Simulation summary

| Compound | Space group | System | Theory | Result | experiment |
|---|---|---|---|---|---|
| cubic Hf-Ru-Ir-Al compound HfRuIrAl | No. 216 | - | HSE03 | calculated minimum direct band gap 0.528 eV | - |
| trigonal Al₃P₂As | No. 156 | uniaxial strain ∥ [11̄00]: +1.5%, transverse dimensions constant | TASK | calculated minimum direct band gap 3.505 eV | - |
| rhombohedral ordered Ga₀.₂Al₀.₈P₀.₂Sb₀.₈ | No. 160 | - | MS-PBEl | calculated minimum direct band gap 0.498 eV | - |
| Mg2Zn5Te7 | R3m | - | SOGGA | calculated minimum direct band gap 1.376 eV | - |
| monoclinic RbSbO₂ | No. 15 | - | r²SCAN | calculated minimum direct band gap 2.535 eV | - |
| half-Heusler NaMgP | No. 216 | - | M08-HX | calculated minimum direct band gap 4.281 eV | - |
| tetragonal BaAgSeF | No. 129 | - | PBEsol+U | calculated minimum direct band gap 1.269 eV | - |
| ZnGeO3 | Amm2 | +2.4% uniaxial strain along [010] | HSE | calculated minimum direct band gap 3.351 eV | - |
| triclinic InBiTa₂O₈ (indium bismuth tantalum oxide) | No. 2 | (001)-plane biaxial strain: -1.6% | RS-DDH+SOC | calculated minimum direct band gap 4.706 eV | - |
| tetragonal Li₃ReO₄ (lithium rhenium oxide) | No. 121 | under an applied pressure of 10 GPa | WC | calculated minimum direct band gap 0.420 eV | - |
| trigonal Sr₃Ag₂Mg₂P₄ (strontium silver magnesium phosphide) | No. 164 | (101̄0)-plane biaxial strain: +2% | CAM-B3LYP | calculated minimum direct band gap 3.557 eV; strain energy 6.372 meV/atom; ⟨σ∥⟩ (tension positive) 2.311 GPa | - |
| RbLiSe | P4/nmm | - | revPBE0 | calculated minimum direct band gap 4.205 eV | - |
| rhombohedral ordered Sc₀.₄In₀.₄Al₀.₂N | No. 166 | under an applied pressure of 4.5 GPa | HSE | calculated minimum direct band gap 3.133 eV | - |
| BaSrAgBi | F-43m | - | r2SCAN+D3(BJ) | calculated minimum direct band gap 0.742 eV | - |
| cubic Ba₂CaSeO₆ | No. 225 | at the lattice parameters of Ba₂SrSeO₆ | GGA-PBEsol | calculated minimum direct band gap 1.996 eV | - |
| tetragonal ordered In₀.₇₅Ga₀.₂₅As | No. 115 | (110)-plane biaxial strain: -0.75% | HSE | calculated minimum direct band gap 0.571 eV | unstrained In0.75Ga0.25As (alloy, F-43m): band gap 0.57 eV (12 K, band-to-band photoluminescence peak) |